Calculations on monoclinic Na₂GeS₃ [P2₁/c, #14] with HSE yield a computed minimum direct band gap of 3.64 eV.
With r²SCAN+rVV10, we obtain for orthorhombic NaGaBiSb₃ [Pnma, #62] a computed minimum direct band gap of 0.49 eV.
With HSE, we obtain for tetragonal Ag₆SiO₄(SO₄) [I4₁/amd, #141] a computed minimum direct band gap of 0.90 eV.
Calculations on monoclinic Cs₃Cu₅O₄ [P2₁/c, #14] with r²SCAN+U yield a computed minimum direct band gap of 2.27 eV and a computed E_gap with SO coupling of 2.26 eV.
Calculations on triclinic YMg₄Al₇C₈ [P1, #1] with r²SCANh yield a computed minimum direct band gap of 2.25 eV and a mass density of 3.27 g/cm³.
With HSE, we obtain for tetragonal Ir₃AlGe₃ [P4₁2₁2, #92] a computed minimum direct band gap of 0.83 eV.
Calculations on tetragonal MgGa₂SiN₄ [I4̄2m, #121] with HSE yield a computed minimum direct band gap of 4.38 eV, a mass density of 4.71 g/cm³ and an E_compound − E_competing phases of 30 meV per atom.
With HSE06+D3, we obtain for monoclinic TaOI₂Br [C2/m, #12] a computed minimum direct band gap of 1.98 eV, a mass density of 6.28 g/cm³ and an E_compound − E_competing phases of 8 meV per atom.
With HSE, we obtain for monoclinic ordered Ga₀.₇₅Al₁.₂₅O₃ [Cm, #8] a computed minimum direct band gap of 5.58 eV, a computed E_gap with SO coupling of 5.57 eV, a mass density of 4.52 g/cm³ and an E_compound − E_competing phases of 30 meV per atom.
Calculations on orthorhombic Li₂O [Pnma, #62] with HSE yield a computed minimum direct band gap of 7.49 eV.
Calculations on orthorhombic InSCl [Pbca, #61] with HSE yield a computed minimum direct band gap of 3.56 eV, a mass density of 3.23 g/cm³ and an E_compound − E_competing phases of 44 meV per atom.
With HSE, we obtain for rhombohedral Sr₂Hf₇O₁₆ [R3̄, #148] a computed minimum direct band gap of 6.34 eV and a computed E_gap with SO coupling of 6.14 eV.
Calculations on tetragonal Be₃SiAs₂Po₂ [P4̄m2, #115] with HSE yield a computed minimum direct band gap of 1.01 eV.
Calculations on Zn2AsP [Pca21] with r²SCAN+rVV10 yield a computed minimum direct band gap of 1.22 eV.
With HSE, we obtain for orthorhombic ordered Mg₀.₅Zn₀.₅Br₂ [Cmcm, #63] a computed minimum direct band gap of 4.06 eV.
When RuSi (P213) is measured, the band gap is 0.31 eV (activated resistivity). With HSE, we obtain for FeSi-type RuSi [P2₁3, #198] a computed minimum direct band gap of 0.83 eV.
Calculations on tetragonal Mg₄Cu₃AgSb₄ [I4̄c2, #120] with HSE yield a computed minimum direct band gap of 0.94 eV.
With HSE, we obtain for tetragonal HgGa₂GeAs₄ [I4̄, #82] a computed minimum direct band gap of 0.08 eV, a computed E_gap with SO coupling of 0.00 eV, a mass density of 6.13 g/cm³ and an E_compound − E_competing phases of 39 meV per atom.
With r²SCAN+U, we obtain for tetragonal WSiO₄ [I4₁/amd, #141] (spin-unpolarized) a computed minimum direct band gap of 1.49 eV.
With HSE, we obtain for orthorhombic AgScV₂Te₄ [Pmna, #53] a computed minimum direct band gap of 1.24 eV.
Calculations on CaO2 [Pnnm] with HSE yield a computed minimum direct band gap of 5.65 eV.
Calculations on orthorhombic Hg₂CdTe₂S [Cmc2₁, #36] with HSE yield a computed minimum direct band gap of 0.66 eV.
With HSE, we obtain for rhombohedral Cs₆MgTl₆Sn₆ [R3̄, #148] a computed minimum direct band gap of 1.12 eV and a computed E_gap with SO coupling of 0.94 eV.
Calculations on orthorhombic GaAsO₄ [Cmmm, #65] with HSE yield a computed minimum direct band gap of 2.82 eV and a computed E_gap with SO coupling of 2.82 eV.
Calculations on Ba2SiAs4 [I-42d] with HSE yield a computed minimum direct band gap of 1.30 eV.
With r²SCANh, we obtain for MgTiMoO6 [P21212] a computed minimum direct band gap of 3.56 eV and a mass density of 4.54 g/cm³.
Calculations on triclinic KN₃H [P1, #1] with HSE yield a computed minimum direct band gap of 4.25 eV, a mass density of 1.54 g/cm³ and an E_compound − E_competing phases of 34 meV per atom.
Calculations on monoclinic Tl₄TiSnO₆ [P2₁/c, #14] with r²SCAN+U yield a computed minimum direct band gap of 1.58 eV and a computed E_gap with SO coupling of 1.41 eV.
Calculations on LiScWMo2O8 [Cmc21] with HSE yield a computed minimum direct band gap of 2.44 eV, a computed E_gap with SO coupling of 2.43 eV, a mass density of 6.43 g/cm³ and an E_compound − E_competing phases of 1 meV per atom.
With r²SCAN, we obtain for monoclinic Mg₂SnGeN₄ [Pc, #7] a computed minimum direct band gap of 2.30 eV.
With HSE, we obtain for rhombohedral LiBeSb [R3m, #160] a computed minimum direct band gap of 2.16 eV and a computed E_gap with SO coupling of 1.29 eV.
With HSE, we obtain for monoclinic CaAl₂TiN₄ [Pc, #7] a computed minimum direct band gap of 3.35 eV and a mass density of 3.35 g/cm³.